{"compound": "NiFe", "space_group": "Fmmm", "system": "under uniaxial strain of +2% in the [100] direction, other dimensions fixed", "method": "EAM (force field)", "energy relative to the unstrained cell [meV/atom]": 3.354, "uniaxial stress, positive in tension [GPa]": 4.613}
{"compound": "lithium nitride hydride (Li₄NH)", "space_group": "I4₁/a", "method": "revPBE+D3(BJ)", "hole mass (harmonic mean over directions) [m_e]": 2.545}
{"compound": "CaCu5-type LaCo₅", "space_group": "P6/mmm", "method": "LDA (VWN)", "density of states within about 0.2 eV of the Fermi level [states/eV per atom]": 1.672, "spin polarisation near the Fermi level [%]": -75.29, "largest spin moment on one atom [μB]": 1.432, "experiment": "ordered moment 1.6 μB (for Co, 293 K, time-of-flight neutron powder diffraction)"}
{"compound": "C40 TaSi2", "space_group": "P6422", "method": "WC", "density of states within about 0.2 eV of the Fermi level [states/eV per atom]": 0.368}
{"compound": "rock-salt indium monoarsenide", "space_group": "Fm3̄m", "system": "under biaxial strain of +1.6% in the (111) plane", "method": "DFT (PBEsol)", "density of states within about 0.2 eV of the Fermi level [states/eV per atom]": 0.553, "mean Fermi velocity [10⁵ m/s]": 8.477, "energy relative to the unstrained cell [meV/atom]": 3.292, "mean in-plane stress, positive in tension [GPa]": 1.399}
{"compound": "hexagonal mercury oxide", "system": "under biaxial strain of +1.5% in the (0001) plane", "method": "PBE+D3(BJ)", "volume [Å³ per atom]": 17.3, "experiment": "unstrained HgO (Imm2): volume 16.13 Å³/atom (diffraction)"}
{"compound": "Tl₂CdSnTe₄", "space_group": "I4̄2m", "method": "DFT (PBE)", "volume [Å³ per atom]": 34.5, "experiment": "volume 32.02 Å³/atom (175 K, diffraction)"}
{"compound": "paraelectric lithium metatantalate", "system": "-2.25% strain applied along the [11̄00] axis", "method": "DFT (PBEsol)", "mean transverse strain [%]": 0.542}
{"compound": "Sr₂CuO₂Br₂", "space_group": "I4/mmm", "method": "PBE+D3(BJ)", "volume [Å³ per atom]": 19.3, "experiment": "volume 19.50 Å³/atom (diffraction)"}
{"compound": "La2NiIn5Ga5", "space_group": "I-4m2", "method": "WC", "remark": "doubtful: it includes the strain energy of another functional's geometry", "formation energy [eV per atom]": -0.29}
{"compound": "Sr₂BiTaO₆", "space_group": "Amm2", "system": "under biaxial strain of -2% in the (010) plane", "method": "SevenNet-0 (machine-learned potential)", "volume [Å³ per atom]": 17.0}
{"compound": "SiZr₃O₈", "space_group": "Pmm2", "method": "DFT (PBE)", "volume [Å³ per atom]": 11.3}